Calculated properties

MACE-MPA-0+D3(BJ) (machine-learned potential) run on AlInGa4N6 (Cm) finished: bulk modulus B = 165 GPa
SevenNet-0 (machine-learned potential) run on trigonal Al2NP (P3m1) finished: bulk modulus B = 90 GPa
r2SCAN run on vacancy-ordered double perovskite Rb2SnCl6 finished: bulk modulus B = 14 GPa
PET-OMat-S (machine-learned potential) run on trigonal In3AlB2P3Sb3 (P31m) finished: bulk modulus B = 63 GPa
PBEsol run on CdMg3SeS3 (Pmm2) finished: bulk modulus B = 56 GPa
SevenNet-0 (machine-learned potential) run on rhombohedral magnesium cadmium zinc oxide (MgCdZn4O6) (R3) finished: bulk modulus B = 122 GPa
r2SCAN run on orthorhombic RuIrPtNiAl4 (Pmmm) finished: bulk modulus B = 215 GPa
r2SCAN run on B1 ZnO finished: bulk modulus B = 193 GPa [measured: bulk modulus 202.5 GPa (powder, 300 K, high-pressure X-ray diffraction)]
PET-OMat-S (machine-learned potential) run on TiHfCN (Pm) finished: bulk modulus B = 242 GPa
PBE run on trigonal intermetallic Fe2PtNi9 (P-3m1) finished: bulk modulus B = 200 GPa
PBEsol run on rhombohedral magnesium indium aluminum oxide (MgInAlO4) (R3m) finished: bulk modulus B = 167 GPa
PET-OMat-S+D3(BJ) (machine-learned potential) run on monoclinic Ga3Al5Sb3As5 (Cm) finished: bulk modulus B = 62 GPa
PET-OMAD-S (machine-learned potential) run on monoclinic Hf3Ta3BC5 (Cm) finished: bulk modulus B = 257 GPa
PET-OMat-S (machine-learned potential) run on orthorhombic intermetallic Ag2NiSn (Pmn2_1) finished: bulk modulus B = 98 GPa
PET-OMAD-S (machine-learned potential) run on Ga3Al2BP6 (Cm) finished: bulk modulus B = 89 GPa
GFN1-xTB (tight binding) run on trigonal Al6SbP2As3 (P31m) finished: bulk modulus B = 70 GPa
PBE run on Sn3Ge2Si (P3m1) finished: bulk modulus B = 47 GPa
CHGNet 0.3.0 (machine-learned potential) run on zinc-blende InP (F-43m) finished: bulk modulus B = 44 GPa [measured: bulk modulus 71 GPa (from measured elastic constants)]
PBEsol run on β-Y2Si2O7 finished: bulk modulus B = 145 GPa [measured: Y2Si2O7 (γ, P21/c): bulk modulus 112 GPa (ceramic)]
SevenNet-l3i5 (machine-learned potential) run on monoclinic yttrium tantalum niobium oxide (Y2TaNbO8) (C2) finished: bulk modulus B = 138 GPa
Stillinger-Weber (force field) run on HgZn4S5 (R3m) finished: bulk modulus B = 80 GPa
PET-OMAD-S (machine-learned potential) run on Pt (Fm-3m) finished: bulk modulus B = 264 GPa [measured: bulk modulus 278.3 GPa (298 K, isothermal)]
PET-MAD-S 1.6 (machine-learned potential) run on Ta2NbGe6 (C222) finished: bulk modulus B = 140 GPa
PBE run on hexagonal Hg2SSe (P6_3mc) finished: bulk modulus B = 46 GPa